We ran r2SCAN on C14 TiCr2(10-10) surface (P6_3/mmc) (Ti2Cr termination above 2 Cr) and found that its WF is 3.98 eV.

We ran r2SCAN on cubic dimagnesium silicide(1 1 0) surface (Fm-3m) (a half layer of Mg2Si termination above Mg2Si) and found that its surface formation energy is 0.86 J m⁻².

When a dilute B atom occupying a P lattice site in tetragonal zirconium copper phosphide Zr4CuP (P4/mcc) is calculated with r2SCAN (remark: with a chemical potential of -3.6 eV for the replaced atom), the solution energy relative to the elemental solute is -1.40 eV.

When a single iron impurity atom in tetragonal titanium trialuminide (I4/mmm) is calculated with r2SCAN (remark: it replaces Ti), the solution energy referenced to the solute chemical potential at saturation is 0.26 eV, the ΔV is -5.6 Å³ per solute atom and the solute magnetic moment is 2.5 μ_B.

When the complex formed by an In atom occupying a Ga lattice site and interstitial O in monoclinic gallium sesquioxide is calculated with HSE06, the binding energy Eb (energy cost of separating the pair) for In_Ga^0 + O_i^+ → (In_Ga–O_i)^+ is -0.10 eV, the binding energy Eb (energy cost of separating the pair) for In_Ga^0 + O_i^0 → (In_Ga–O_i)^0 is -0.10 eV and the binding energy Eb (energy cost of separating the pair) for In_Ga^0 + O_i^2- → (In_Ga–O_i)^2- is 0.34 eV.

When orthorhombic barium mercury sulfide Ba2HgS3(1 0 1) surface (Pnma) (Ba termination above S, S and S) is calculated with r2SCAN+rVV10, the position of filled surface states above the valence band edge is 0.22 eV, the lowest empty surface level below the bottom of the conduction band is 0.14 eV and the mean in-plane tensile surface stress is -0.2 N/m.

When monoclinic Sr2AlGeP(0 0 1) surface (P2_1/m) (Sr termination above Ge, from the bulk band edges) is calculated with r2SCAN+rVV10, the conduction band minimum below the vacuum level is 1.68 eV.

When the complex formed by a substitutional Sn atom and a substitutional Zn atom in diamond cubic elemental silicon (Fd-3m) is calculated with HSE06, the total magnetization for charge state q = 0 is 0 μ_B, the total magnetization for charge state q = -1 is 1 μ_B and the total magnetization for charge state q = -2 is 0 μ_B.

We ran r2SCAN+rVV10 on monoclinic C10H8Cl2N2OPb(1 0 1) surface (C2) (H termination above H and HCl, from the bulk band edges) and found that its conduction band minimum below the vacuum level is 3.39 eV.

When the (001) surface of Ba2FeO3F (P4/nmm) (ending in F over Ba) is calculated with r2SCAN+U, the Fe magnetic moment (topmost sites, within atomic spheres) is 3.80 μ_B.

We ran HSE06 on tetragonal manganese aluminum silicide MnAlSi(1 0 1) surface (I4mm) (Al termination above Mn, from the bulk band edges) and found that its conduction band minimum below the vacuum level is 2.61 eV.

When a Cl atom occupying a S lattice site in hexagonal potassium niobium sulfide KNbS2 (P6_3/mmc) is calculated with HSE06, the transition level ε(0/+) measured from the VBM is 0.79 eV and the donor ionization energy (0/+) is 0.49 eV.

When rhombohedral tetraaluminium tricarbide(0001) surface (Al termination above C, from the bulk band edges) is calculated with HSE06, the conduction band minimum below the vacuum level is 2.32 eV.

We ran r2SCAN+U+rVV10 on the (11-20) surface of CsNiCl3 (P63/mmc) (ending in Cl over CsNiCl) and found that its surface formation energy is 0.32 J m⁻².

We ran HSE06 on a P atom occupying a Ge lattice site in tetragonal GeSi3 (P-4m2) (remark: further charges may be stable) and found that its transition level ε(0/+) measured from the VBM is 0.90 eV and its donor ionization energy (0/+) is 0.03 eV.

We ran r2SCAN on the (111) surface of CaIn5O8 (F-43m) (ending in half a plane of In over Ca) and found that its WF is 4.42 eV.

We ran HSE06 on the complex formed by an As atom occupying a N lattice site and a Li atom occupying a Ga lattice site in wurtzite gallium mononitride (remark: As_N–Li_Ga(+2) can rearrange into a lower defect; As_N–Li_Ga(+2) has rearranged away from the named sites; As_N–Li_Ga can rearrange into a lower defect) and found that its binding energy Eb (energy cost of separating the pair) for As_N^+ + Li_Ga^+ → (As_N–Li_Ga)^2+ is 3.78 eV.

We ran r2SCAN on a learned potential's paths on B migration by the vacancy mechanism in α-B (R-3m) (path: the easiest) and found that its migration energy ΔEm is 1.56 eV.

When trigonal La-Pd-Au-Sn compound La2Pd3AuSn2(10-11) surface (P3m1) (La termination above Pd) is calculated with r2SCAN, the WF is 2.83 eV.

We ran r2SCAN on a neutral O vacancy in Mg3MoO6 (R3) (site 9b at 0.05 0.67 0.28, O-rich) and found that its unrelaxed defect formation energy is 5.88 eV and its ΔM_tot is 2 μ_B.

We ran HSE06 on a statistically disordered mixed crystal of Ni1.5Fe0.5GeO4 (Fd-3m) and found that its calculated energy gap is 2.04 eV.

We ran r2SCAN on In on Zn's site next to Na on Zn's site in wurtzite ZnO (P63mc) and found that its lowest energy found relative to the nearest-neighbour configuration for defects 4.56 Å apart in charge state 0 is 0.13 eV.

We ran DD-RSH-CAM on a Mg vacancy in orthorhombic Mg8B5N10I (Imma) (site 8i at 0.2 0.25 0.03) and found that its transition level ε(2−/−) measured from the VBM is 2.68 eV and its transition level ε(2−/−) measured down from the CBM is 2.69 eV.

When monoclinic K3DyAs2S8(1 1 -1) surface (C2/c) (a half layer of K termination above a half layer of K, a half layer of K and S) is calculated with r2SCAN+rVV10, the outward displacement of the outermost K atoms relative to the slab centre is -0.27 Å.

We ran HSE06 on the (100) surface of Ba2ZnMoO6 (Fm-3m) (ending in ZnMoO4 over O, from the bulk band edges) and found that its ionization potential (IP) is 7.75 eV.

We ran r2SCAN with HSE06 band edges on interstitial N in tetragonal Sr3BN3 (P4/mmm) and found that its number of unpaired electrons in the 0 charge state is 1 and its number of unpaired electrons in the -1 charge state is 0.00.

We ran HSE06 on a Ca vacancy in orthorhombic calcium metagermanate perovskite and found that its transition level ε(2−/2+) measured from the VBM is 1.10 eV and its transition level ε(2−/2+) measured down from the CBM is 2.79 eV.

When a S vacancy in monoclinic niobium trisulphide (P2_1/c) (site 4e at 0.38 0.16 0.59, in the growth that favours it most) is calculated with r2SCAN+rVV10 with HSE06 band edges (remark: further charges may be stable), the formation energy (EF = Eg/2) is 0.71 eV.

We ran r2SCAN on baryte (barium sulphate) and found that its atomic volume is 14.5 Å^3/atom. As measured, it has a volume of 14.45 Å³/atom (diffraction).

When orthorhombic barium neodymium nickel oxide BaNd2NiO5(0 1 0) surface (Immm) (2 O termination above BaNd2NiO) is calculated with r2SCAN+U, the outward displacement of the outermost O atoms relative to the slab centre is -0.57 Å.

We ran r2SCAN on a neutral Ta vacancy in M'-type yttrium orthotantalate (Ta-rich) and found that its E_f is 14.83 eV.

When C on B's site in CaB2C2 (I4/mcm) is calculated with DD-RSH-CAM, the transition level ε(0/+) measured from the VBM is 0.91 eV and the donor ionization energy (0/+) is 0.03 eV.